Within PBEsol, orthorhombic MnOs<sub>6</sub>Al<sub>5</sub> [Cmmm] is found to have a density ρ of 13.85 g/cm³, an avg. NN distance r<sub>NN</sub> of 2.572 Å, a lattice parameter a of 4.222 Å, a b of 12.67 Å, a unit cell dimension c of 5.968 Å and an average of the 14 shortest interatomic distances from the Os site of 2.757 Å.

Within PBEsol, monoclinic KAsH<sub>4</sub> [C2] (remark: without LO-TO splitting) is found to have an ω<sub>max</sub>(Γ) of 2054 cm-1.

Measurements on unstrained Sr2Zn2As3 (C2/m) find a volume of 23.86 Å³/atom (173 K, diffraction). Within PBEsol, monoclinic Sr<sub>2</sub>Zn<sub>2</sub>As<sub>3</sub> [C2/m] (-3.6% biaxial strain parallel to (001)) is found to have a cell volume per atom of 22.3 Å3/atom.

tetragonal BaAu<sub>3</sub>Ga [I4mm] was studied in MACE-MPA-0 (machine-learned potential) (remark: without LO-TO splitting), where its ω<sub>max</sub>(Γ) equals 158 cm-1.

tetragonal IrNi<sub>8</sub> [I4/mmm] was studied in PBEsol, where its minimum optical phonon frequency ω<sub>min</sub> at the Γ point (imaginary modes negative) equals 146.9 cm-1.

Within vdW-DF-C09, trigonal CsMgBiCl<sub>6</sub> [P312] (external pressure of 3 GPa) is found to have a cell volume per atom of 28.2 Å3/atom.

monoclinic Ti<sub>2</sub>Co<sub>7</sub> [C2/m] was studied in r2SCAN+rVV10 (remark: doubtful: it includes the strain energy of another functional's geometry), where its ΔH<sub>f</sub> equals -0.17 eV/atom.

Within v2-sregTM, orthorhombic C<sub>10</sub>H<sub>6</sub>As<sub>4</sub>O<sub>4</sub> [Fmmm] is found to have a DOS within ~0.4 eV of E<sub>F</sub> of 0.058 states/eV per atom.

Within PET-MAD-S 1.6 (machine-learned potential), monoclinic TiSi<sub>4</sub>C<sub>4</sub>Sn [Cm] is found to have a cell volume per atom of 13.6 Å3/atom.

Within PBEsol, trigonal Pt<sub>2</sub>NiCuAl<sub>6</sub> [P3m1] (in the Pt<sub>2</sub>NiAgAl<sub>6</sub> lattice) is found to have a DOS within ~0.2 eV of E<sub>F</sub> of 0.203 states/eV per atom.

monoclinic ferrocene (C<sub>10</sub>H<sub>10</sub>Fe) was studied in HSE06+D3(BJ), where its cell volume per atom equals 9.0 Å3/atom.

anatase-type SnO2 [I41/amd] was studied in r²SCAN, where its relative energy vs. the Pbcn polymorph equals 70.42 meV/atom.

Within PBEsol, tetragonal Nb<sub>5</sub>MoPt<sub>4</sub> [P4/mmm] is found to have a cell volume per atom of 16.4 Å3/atom.

Within PBEsol, tetragonal MgInAlSe<sub>4</sub> [I-4] is found to have a cell volume per atom of 26.7 Å3/atom.

V2GaS4 [Fd-3m] was studied in MACE-MPA-0 (machine-learned potential) (remark: not the ground state), where its bulk modulus K equals 82 GPa.

YWN3 [Pmc21] was studied in PET-MAD-S 1.6 (machine-learned potential), where its ΔH<sub>f</sub> equals -1.23 eV/atom.

Within mBEEF, orthorhombic WSi<sub>2</sub> [Pnma] (+1.6% biaxial strain parallel to (001)) is found to have a DOS within ~0.4 eV of E<sub>F</sub> of 0.097 states/eV per atom.

rhombohedral HfTiNi<sub>2</sub>Si<sub>2</sub> [R3m] ((0001) biaxial strain, ε<sub>∥</sub> = -1.5%, ε<sub>⊥</sub> = 0) was studied in SCAN, where its computed bandgap equals 0.89 eV.

tetragonal CSe<sub>2</sub> [P4<sub>2</sub>/mnm] was studied in GW (G0W0 from HSE06), where its computed minimum direct band gap equals 4.393 eV.

orthorhombic Sc<sub>4</sub>CSeS<sub>2</sub> [Imma] (Imma atomic arrangement with 62% mixed pairs) was studied in BEEF-vdW, where its DOS within ~0.4 eV of E<sub>F</sub> equals 0.357 states/eV per atom.

As measured, unstrained MgCu2SiS4 (Pmn21) has a volume of 18.83 Å³/atom (293 K, diffraction). MgCu2SiS4 [Pmn21] (-1% biaxial strain in the (001) plane) was studied in r²SCAN, where its cell volume per atom equals 18.3 Å3/atom.

K2NiF4-type Ca<sub>2</sub>GeO<sub>4</sub> was studied in HSE06, where its computed minimum direct band gap equals 5.633 eV.

Within PBEsol, LiIBr₂ [P6₃/mmc, hexagonal] is found to have an electron effective mass m* of 0.33 m₀.

Within PBEsol, tetragonal Ba<sub>5</sub>Sb<sub>2</sub>OTe [P4/mmm] is found to have a computed bandgap of 0.45 eV.